[DFT (r2SCAN)] L12 Ag3In, +3.6% strain applied along the [111] axis: lattice constant a = 4.213 Å, density = 9.750 g/cm³, mean distance to the nearest neighbour = 2.933 Å, shortest distance from Ag to its first shell of neighbours = 2.933 Å, longest distance from Ag to its first shell of neighbours = 3.024 Å, mean transverse strain = -0.927 % [lab value: unstrained Ag3In (Pm-3m): a = 4.144 Å (diffraction)]
[DFT (r2SCAN)] FeCo2B (Pnma): lattice constant a = 5.263 Å, lattice constant b = 6.516 Å, lattice constant c = 4.441 Å, density = 8.048 g/cm³, mean distance to the nearest neighbour = 2.055 Å, shortest distance from Fe to its first shell of neighbours = 2.140 Å
[DFT (r2SCAN)] rhombohedral Ti4Ir2Co (R-3m): lattice constant a = 4.309 Å, lattice constant c = 20.84 Å, density = 9.437 g/cm³, mean distance to the nearest neighbour = 2.607 Å
[DFT (r2SCAN)] orthorhombic CoGaGe (Pnma): lattice constant a = 7.768 Å, lattice constant b = 3.978 Å, lattice constant c = 5.574 Å, density = 7.762 g/cm³, mean distance to the nearest neighbour = 2.382 Å, shortest distance from Co to its first shell of neighbours = 2.371 Å
[hybrid DFT (HSE06)] monoclinic MgZn3Hg2Te6 (C2), -1.6% isotropic strain within the (001) plane: lattice constant a = 6.203 Å, lattice constant b = 18.80 Å, lattice constant c = 6.446 Å, density = 6.131 g/cm³, mean distance to the nearest neighbour = 2.694 Å, shortest distance from Hg to its first shell of neighbours = 2.815 Å
[DFT (r2SCAN)] trigonal Co5Ni2Ge4 (P3m1): lattice constant a = 3.955 Å, lattice constant c = 9.905 Å, density = 8.693 g/cm³, mean distance to the nearest neighbour = 2.352 Å
[DFT (r2SCAN)] HfV2WO10 (P4) (remark: doubtful: the cell's symmetry or starting geometry may have kept it from a lower structure): lattice constant a = 6.856 Å, density = 5.519 g/cm³
[hybrid DFT (HSE06)] Al3Ga3S6TeSe2 (Cm), +2% biaxial strain in the (001) plane: lattice constant a = 13.18 Å, lattice constant b = 11.37 Å, lattice constant c = 5.390 Å, density = 3.481 g/cm³, mean distance to the nearest neighbour = 2.328 Å, shortest distance from Te to its first shell of neighbours = 2.522 Å
[HSE06+D3] monoclinic C7H3F2As (P2_1/m): lattice constant a = 3.971 Å, lattice constant b = 7.629 Å, lattice constant c = 11.96 Å, density = 1.833 g/cm³, mean distance to the nearest neighbour = 1.257 Å, β of the conventional cell = 89.62 °
[DFT (r2SCAN)] TiAlO3 (Pnma), +1.5% biaxial strain in the (001) plane: lattice constant a = 5.272 Å, lattice constant b = 7.207 Å, lattice constant c = 4.811 Å, density = 4.464 g/cm³, mean distance to the nearest neighbour = 1.917 Å, shortest distance from Ti to its first shell of neighbours = 2.035 Å
[r2SCAN+D3(BJ)] alpha-tetrathiafulvalene (C6H4S4) (P21/c): lattice constant a = 7.258 Å, lattice constant b = 3.895 Å, lattice constant c = 13.66 Å, density = 1.789 g/cm³, mean distance to the nearest neighbour = 1.307 Å, β of the conventional cell = 100.8 ° [lab value: a = 7.352, b = 4.018, c = 13.901 Å (single crystal, 290 K, single-crystal X-ray diffraction, on the paper's own axes)]
[HSE06+D3] C7H7ClO4 (P-1), +3% biaxial strain in the (010) plane: lattice constant a = 3.880 Å, lattice constant b = 7.923 Å, lattice constant c = 13.38 Å, density = 1.564 g/cm³, mean distance to the nearest neighbour = 1.147 Å, shortest distance from Cl to its first shell of neighbours = 1.721 Å [lab value: C7H7ClO4 (P-1): a = 3.729, b = 8.243, c = 13.056 Å (single crystal, 120 K, single-crystal diffraction, on the paper's own axes)]